Calculated properties

- mercury fluoride (HgF) (P63mc): r²SCAN+D3(BJ) mass density 10.63 g/cm³, mean NN distance 2.421 Å, a 3.108 Å, cell length c 8.197 Å, closest interatomic contact involving mercury 2.421 Å; vs experimental value: HgF (I4/mmm): density = 8.7 g/cm³
- Zr2CN (P4/mmm): PBE mass density 6.874 g/cm³, mean NN distance 2.326 Å
- scandium aluminum nitride (ScAl2N3) (Cmc21): PBEsol mass density 3.386 g/cm³, mean NN distance 1.926 Å, a 9.853 Å, unit-cell edge length b 5.670 Å, cell length c 4.949 Å, ⟨d⟩ from the Sc site to its 4 NNs 2.106 Å
- intermetallic PtRu2GaAl2 (Cmmm): PBE mass density 10.35 g/cm³, mean NN distance 2.590 Å, a 4.242 Å, unit-cell edge length b 12.69 Å, cell length c 3.107 Å, ⟨d⟩ from the Ru site to its 14 NNs 2.796 Å
- Zn3STe2 (I4/mmm): PBEsol mass density 6.373 g/cm³, mean NN distance 2.569 Å, a 3.861 Å, cell length c 16.90 Å, ⟨d⟩ from the Zn site to its 6 NNs 2.769 Å
- lead zirconium selenide (Pb3Zr2Se7) (I4/mmm): PBEsol mass density 6.823 g/cm³, mean NN distance 2.708 Å, a 5.183 Å, average distance from the Se site to the atoms in its nearest-neighbour shell 2.611 Å
- ordered GaP0.25As0.5Sb0.25 (Pmm2): PBE mass density 4.941 g/cm³, mean NN distance 2.465 Å, a 4.102 Å, unit-cell edge length b 8.232 Å, cell length c 5.786 Å, ⟨d⟩ from the Ga site to its 4 NNs 2.516 Å
- γ-Ge3N4 (Fd-3m): r2SCAN mass density 6.543 g/cm³, mean NN distance 1.923 Å, a 8.224 Å, average distance from the Ge site to the atoms in its nearest-neighbour shell 1.968 Å; vs experimental value: density = 6.57 g/cm³ (γ, spinel), a = 8.213 Å (powder, X-ray diffraction)
- lutetium aluminum tantalum selenide (LuAlTa2Se8) (Cm): PBE mass density 6.172 g/cm³, mean NN distance 2.462 Å, a 19.33 Å, unit-cell edge length b 4.961 Å, cell length c 6.745 Å, β angle of the conventional unit cell 96.01 °
- Mn3GaN (Pm-3m): LDA mass density 8.192 g/cm³, mean NN distance 2.000 Å, a 3.693 Å, ⟨d⟩ from the Ga site to its 12 NNs 2.612 Å; vs experimental value: a = 3.885 Å (cubic, 298 K)
- ordered CdS0.5Se0.5 (Cm): PBEsol mass density 5.265 g/cm³, mean NN distance 2.557 Å, a 15.56 Å, unit-cell edge length b 4.218 Å, cell length c 7.306 Å, β angle of the conventional unit cell 117.9 °
- zirconium tin telluride (ZrSnTe4) (I-4): PBEsol mass density 5.586 g/cm³, mean NN distance 2.750 Å, a 6.078 Å, cell length c 11.59 Å, ⟨d⟩ from the Te site to its 2 NNs 2.766 Å